Simulation summary

Calculations on Pd<sub>4</sub>YLa (Cmcm) with r2SCAN meta-GGA yield a minimum over directions of the phonon-limited resistivity ρ at 300 K (r2SCAN, with SOC correction if any) of 15.84 μΩ-cm.
Calculations on the (001) surface of Sr2Rh6P5 (I4/mmm) with r2SCAN meta-GGA yield a surface energy γ of 0.77 J m-2.
With r2SCAN meta-GGA, we obtain for ZnSc<sub>2</sub>S (R-3m) an atomic volume of 19.0 Å^3/atom.
With r2SCAN+rVV10, we obtain for chalcopyrite silver aluminium sulfide a frequency of the softest optical mode at the Brillouin-zone center of 34 cm-1 and a highest phonon frequency at Γ with the non-analytical term correction of 497 cm-1.
With r2SCAN+U, we obtain for LiNiCoF6 (P42nm) a formation energy per atom of -2.45 eV atom⁻¹.
With DFT (PBEsol), we obtain for PdHf<sub>4</sub>C<sub>3</sub> (R-3m) (compare: mixture) a PBEsol equilibrium volume of 13.83 Å^3/atom and an E<sub>f</sub> (PBEsol) of -0.888 eV atom⁻¹.
With r2SCAN meta-GGA, we obtain for In<sub>3</sub>CuSe<sub>5</sub> (C222<sub>1</sub>) (temperature: 300) a lattice thermal conductivity along the c axis at 300 K (BTE, r2SCAN) of 3.65 W/m·K.
With r2SCAN meta-GGA, we obtain for KAlH2 (Cmcm) a shear modulus G of 12 GPa and an elastic modulus (E) of 30 GPa.
With r2SCAN meta-GGA, we obtain for Zn<sub>6</sub>Ru (Pm-3) a magnetization M of 0.10 μ_B/atom.
Calculations on SnRh<sub>3</sub>Mg<sub>3</sub> (R-3m) with r2SCAN meta-GGA yield a magnetization M of 0.00 μ_B/atom.
With r2SCAN meta-GGA, we obtain for MnTa<sub>2</sub>B<sub>2</sub> (P4/mbm) a density ρ of 13.01 g/cm^3, a signed distance to the hull of all other phases (positive above) of 10 meV per atom, a cohesive energy E<sub>c</sub> of 7.00 eV atom⁻¹ and a N(E<sub>F</sub>) of 0.41 per eV per atom.
With r2SCAN, from the optical spectrum, we obtain for AlNiDy (P-62m) a ħω_p (Drude) of 3.83 eV.
With r2SCAN+U, with HSE06's ε∞, we obtain for Nb<sub>2</sub>Sn<sub>3</sub>Co<sub>3</sub>Li<sub>4</sub>O<sub>16</sub> (Cm) a static relative permittivity of 14.1.
Calculations on ZnRh<sub>5</sub>Sc<sub>2</sub>B<sub>2</sub> (P4/mbm) with isotropic Eliashberg theory in r2SCAN yield a r2SCAN superconducting transition temperature from isotropic Eliashberg theory including any spin-orbit correction of 0.0 K.
With strained cells' levels (r2SCAN, without spin-orbit coupling), we obtain for Ag2InAlSe4 (I-4) (temperature: 600, bands: hse06, carriers: holes, doping: 19) a hole deformation potential of 2.1 eV.
Calculations on Rh<sub>2</sub>Th<sub>5</sub> (C2/c) with r2SCAN meta-GGA yield a Drude plasma frequency calculated with r2SCAN of 2.77 eV, an electrical resistivity of a square nanowire 8 nm wide at 300 K (r2SCAN) of 128.9 μΩ-cm, a phonon-limited resistivity at 77 K from the Ziman formula (r2SCAN) of 30.05 μΩ-cm, an electron transport lifetime τ<sub>tr</sub> at 300 K (Drude model, r2SCAN) of 4.8 fs, a temperature coefficient of the phonon-limited resistivity at 300 K in r2SCAN of 0.340 % per K and a maximum-to-minimum directional resistivity ratio of 1.39.
With r2SCAN meta-GGA, we obtain for Co<sub>7</sub>Ti<sub>4</sub>Si<sub>6</sub> (Im-3m) a density ρ of 6.25 g/cm^3, a signed distance to the hull of all other phases (positive above) of 20 meV per atom, a cohesive energy E<sub>c</sub> of 5.35 eV atom⁻¹ and a N(E<sub>F</sub>) of 0.59 per eV per atom.
With r2SCAN meta-GGA, we obtain for Y4CoCu3 (Pmm2) (remark: the magnetic order is undecided) a magnetization M of 0.07 μ_B/atom.
With Boltzmann equation in the hybrid HSE06, we obtain for VTaO<sub>4</sub> (I4<sub>1</sub>md) a mode-averaged phonon linewidth normalized by frequency at 300 K with the HSE06 hybrid functional of 1.6 %.
With HSE06 hybrid DFT, we obtain for calcium thiogallate (P2<sub>1</sub>/c) a computed band gap of 4.03 eV. Measurements on CaGa2S4 (orthorhombic, Fddd) find a band gap of 4.2 eV.
With r2SCAN meta-GGA, we obtain for Fe8Co2Ga (C2/m) a formation energy per atom of -0.09 eV atom⁻¹.
Calculations on PtNi<sub>7</sub>Ge<sub>8</sub> (P-1) with r2SCAN meta-GGA yield a magnetization M of 0.00 μ_B/atom.
With anisotropic Eliashberg theory in r2SCAN, we obtain for 4H hexagonal silver an anisotropic Eliashberg Tc with the r2SCAN functional (incl. SOC correction, if any) of 0.0 K.
Calculations on RhZrScSi<sub>2</sub> (C2/m) with r2SCAN meta-GGA yield a magnetization M of 0.00 μ_B/atom.
Calculations on Nb<sub>3</sub>Ta<sub>5</sub> (P4/mmm) with r2SCAN meta-GGA yield a density ρ of 13.61 g/cm^3, a signed distance to the hull of all other phases (positive above) of 9 meV per atom, a cohesive energy E<sub>c</sub> of 7.38 eV atom⁻¹ and a N(E<sub>F</sub>) of 1.31 per eV per atom.
With r2SCAN+rVV10, we obtain for HfCa<sub>6</sub>O<sub>8</sub> (Fm-3m) a shear modulus G of 76 GPa and an elastic modulus (E) of 186 GPa.
With r2SCAN meta-GGA, we obtain for TlTi3S6 (P-3m1) an atomic volume of 20.5 Å^3/atom.
Calculations on Ir<sub>5</sub>V (Cmmm) with r2SCAN meta-GGA yield an atomic volume of 14.0 Å^3/atom.
Calculations on KEuMo2O8 (P-1) with HSE06 hybrid DFT yield a computed minimum direct band gap of 2.95 eV.
Calculations on FeMn<sub>4</sub>Ge<sub>3</sub> (P-31m) with r2SCAN meta-GGA yield a largest local moment of 3.45 μB, a magnetization of 1.58 T, a magnitude of the spin polarization at the Fermi level of 15 % and a magnetic energy difference ΔE = E<sub>other</sub> − E<sub>FM</sub> (lowest-energy other order) of 90 meV per magnetic atom. In experiments on Mn0.8Fe0.2Ge0.6 (alloy, P63/mcm), the saturation moment per atom is 1.312 μB (Sucksmith balance).
Calculations on In<sub>4</sub>SbSe<sub>3</sub> (100) (I4/mmm) with r2SCAN+rVV10 yield a surface energy γ of 0.43 J m-2.
Calculations on PbSi<sub>3</sub>Te<sub>4</sub> (R3m) (temperature: 300, mass of: Pb, mass: 72.6) with Boltzmann equation in r2SCAN+rVV10, with Pb's mass set to 72.6 yield a share of κ<sub>lat</sub> due to interband phonon tunnelling at 300 K (r2SCAN, Boltzmann equation, mass substitution on one element) of 15.92 %, a four-phonon contribution to the total scattering rate of heat-carrying phonons at 300 K with one element's mass modified (BTE, r2SCAN) of 11.5 %, a mean free path Λ<sub>50</sub> at which the normalized cumulative κ<sub>lat</sub> reaches 0.5 (r²SCAN BTE, one element's mass modified, T = 300 K) of 4.5 nm, a κ<sub>L</sub> along a at 300 K (BTE, r2SCAN, one element's mass modified) of 1.30 W/m·K, a r2SCAN lattice thermal conductivity κ<sub>lat</sub> in the b direction at 300 K from the Boltzmann transport equation with one element's mass altered of 1.30 W/m·K and a phonon thermal conductivity in the c direction at 300 K from the BTE with r2SCAN force constants and one element assigned a different mass of 1.16 W/m·K.